DFT results

Crystal & Space group & Case & Theory & Calculated VBM–CBM gap [eV] & experimental value \\
\hline
Ba$_{3}$Ti$_{2}$O$_{7}$ & Fmm2, #42 & - & HSE06 & 3.89 & - \\
ordered Sr$_{0.5}$Ca$_{0.5}$O$_{2}$ & C2/m, #12 & - & r²SCAN & 3.62 & - \\
ordered CdTe$_{0.25}$Se$_{0.75}$ & Pmm2, #25 & - & GW (G₀W₀@HSE06) & 1.68 & - \\
γ-Sr$_{2}$GeSe$_{4}$ & - & - & HSE06 & 2.75 & band gap = 2.0 eV (optical) \\
TlSrF$_{5}$ & C2/c, #15 & - & HSE06 & 4.94 & - \\
NaGaSn$_{2}$N$_{4}$ & I$\bar{4}$2m, #121 & - & GW (G₀W₀@HSE06) & 2.01 & - \\
TiGeSi & Fdd2 & - & r²SCAN & 0.00 & - \\
cristobalite-like BPO$_{4}$ & - & - & r2SCAN+rVV10 & 8.24 & - \\
CaPd$_{3}$O$_{4}$ & Pm$\bar{3}$n, #223 & - & HSE06 & 0.34 & band gap = 0.25 eV (cubic NaPt3O4-type, ceramic, transport measurements) \\
LiPdH3 & Pm-3m & - & HSE06 & 0.00 & - \\
Si2(CN2)N2 & Aea2 & - & HSE06 & 5.79 & - \\
Mg$_{4}$O$_{3}$(OH)$_{2}$ & P$\bar{3}$m1, #164 & - & HSE06 & 6.23 & - \\
NaBC & P63/mmc & - & r²SCAN & 1.34 & - \\
TaMn & Pm$\bar{3}$m, #221 & - & r²SCAN & 0.00 & - \\
Sr$_{2}$FeAl$_{3}$O$_{8}$ & P2$_{1}$, #4 & - & HSE06 & 4.81 & - \\
BiSb$_{3}$Se$_{6}$ & Pmc2$_{1}$, #26 & - & HSE06 & 1.36 & - \\
AgPbF$_{6}$ & P$\bar{1}$, #2 & - & HSE06 & 2.78 & - \\
NaLi$_{2}$Bi & Fm$\bar{3}$m, #225 & - & HSE06 & 0.84 & - \\
CdGaAlS$_{4}$ & I$\bar{4}$, #82 & - & HSE06 & 3.62 & - \\
SrCa$_{2}$P$_{2}$ & P$\bar{3}$m1, #164 & - & HSE06 & 2.34 & - \\
Gd$_{4}$Te$_{7}$ & P$\bar{4}$2m, #111 & - & HSE06 & 0.00 & - \\
LaMn4Si2 & Cmmm & no spin & r²SCAN & 0.00 & - \\
double perovskite LiLa$_{2}$RuO$_{6}$ & - & - & HSE06 & 2.53 & - \\
GdAgTe2 & P-421m & - & HSE06 & 1.55 & - \\